DFT results

Within HSE06 hybrid DFT, HfAu2Zn in P4/mmm is found to have a calculated energy band gap of 0.00 eV.
CdZn3S3Te in P3m1 (at p = 1 GPa) was studied in r2SCAN meta-GGA, where its calculated energy band gap equals 0.69 eV.
ordered K0.2Na0.8I in R-3m was studied in DFT (PBEsol), where its calculated energy band gap equals 3.60 eV.
Within HSE06 hybrid DFT, AgCaScF6 in P3 is found to have a calculated energy band gap of 5.58 eV.
TiMo2Sb in P42/mmc was studied in HSE06 hybrid DFT, where its calculated energy band gap equals 0.00 eV.
Ti2GaN in P63/mmc (at the lattice parameters of Ti2AlN) was studied in r2SCAN meta-GGA, where its calculated energy band gap equals 0.00 eV.
Within HSE06 hybrid DFT, RbHS in P21/m (-1.5% biaxial strain in the (010) plane) is found to have a calculated energy band gap of 4.29 eV.
Within HISS, PtZn2Ga in P4/mmm is found to have a calculated energy band gap of 0.00 eV.
Within DSH, ScBiO3 in Cc is found to have a calculated energy band gap of 4.45 eV.
Within DFT (PBEsol), Lu4HfZrN6 in C2/m is found to have a calculated energy band gap of 0.00 eV.
Within HSE06 hybrid DFT, PtAuAg2 in P-6m2 is found to have a calculated energy band gap of 0.00 eV.
Within DFT (PBEsol), ZrAgAu in I4mm (at the lattice parameters of TiAgAu) is found to have a calculated energy band gap of 0.00 eV.
Within r2SCAN+rVV10, Nb2Sn in Cmmm (on the lattice of Hf2Sn) is found to have a calculated energy band gap of 0.00 eV.
TaVCrRu in P4mm was studied in DFT (PBEsol), where its calculated energy band gap equals 0.00 eV.
Within r2SCAN+rVV10, HfCoGe in P4/nmm is found to have a calculated energy band gap of 0.00 eV.
Cs3RbHFBr2 in Pm was studied in EV93, where its calculated energy band gap equals 3.99 eV.
NiIr5 in P-6m2 was studied in HSE06 hybrid DFT, where its calculated energy band gap equals 0.00 eV.
Within HSE06 hybrid DFT, Cu2CdSnSe2S2 in Fmm2 is found to have a calculated energy band gap of 0.93 eV.
TiSe2 in P63mc was studied in r2SCAN+D3(BJ), where its calculated energy band gap equals 0.00 eV. When TiSe2 (1T, normal state (1x1x1), P-3m1) is measured, the band gap is 0.08 eV (300 K, ARPES).
TiRh5 in Cmmm (uniaxially strained by -2% along [001]) was studied in WC, where its calculated energy band gap equals 0.00 eV.
YAgSSe in Cmm2 (uniaxially strained by +0.75% along [010]) was studied in LDA+SOC, where its calculated energy band gap equals 0.76 eV.
Within DFT (PBEsol), K2P2SO5 in Imm2 is found to have a calculated energy band gap of 4.11 eV.
NiAgTe in P4/nmm (at the lattice parameters of NiCuTe) was studied in DFT-LDA, where its calculated energy band gap equals 0.00 eV.
Within evGW0@r2SCAN, SrTiF5 in C2/c (at p = 1.5 GPa) is found to have a calculated energy band gap of 5.86 eV.
Within TASK, InAl4N2As3 in R3m is found to have a calculated energy band gap of 0.00 eV.
Within DFT-LDA, Cs4ZnAsP in R3m is found to have a calculated energy band gap of 0.77 eV.
Within HSE06 hybrid DFT, Fr2RbBiH6 in Fm-3m is found to have a calculated energy band gap of 2.45 eV.
SbNO in Cc (+1% biaxial strain in the (001) plane) was studied in BEEF-vdW, where its calculated energy band gap equals 1.16 eV.
Within HISS, ZnGa3 in P-6m2 (on the lattice of ZnAl3) is found to have a calculated energy band gap of 0.00 eV.
ordered Sn0.125Si0.875 in Cm (under biaxial strain of -1.6% in the (001) plane) was studied in HSE06 hybrid DFT, where its calculated energy band gap equals 0.58 eV.
Cs2HgClBr3 in Immm (under biaxial strain of -1% in the (100) plane) was studied in DFT-LDA, where its calculated energy band gap equals 0.98 eV.
Within HSE06 hybrid DFT, h-MgO is found to have a calculated energy band gap of 5.07 eV. In experiments on MgO (Fm-3m), the band gap is 7.8 eV.